How well do first-principles methods describe SrCu2Sb2 (P4/nmm)?

Band gap: calculated: rev-vdW-DF2 0.00 eV; optB88-vdW 0.00 eV; r²SCAN 0.00 eV; GGA-PBE 0.00 eV; HSE06 0.00 eV; HSE06 with spin-orbit coupling 0.00 eV; optB86b-vdW 0.00 eV; PBE+D3(BJ) 0.00 eV; vdW-DF 0.00 eV; GGA-PBEsol 0.00 eV; r²SCAN+SOC 0.00 eV; revTPSS 0.00 eV; r²SCAN+rVV10 0.00 eV; LDA 0.00 eV | lab: 0 eV (a metal, no gap)
Lattice constant c: calculated: GGA-PBE 10.89 Å; GGA-PBEsol 10.66 Å; r²SCAN 10.77 Å | lab: 10.901 Å (CaBe2Ge2-type tetragonal, 300 K, powder XRD)
Lattice constant a: calculated: GGA-PBE 4.594 Å; GGA-PBEsol 4.524 Å; r²SCAN 4.566 Å | lab: 4.516 Å (CaBe2Ge2-type tetragonal, 300 K, powder XRD)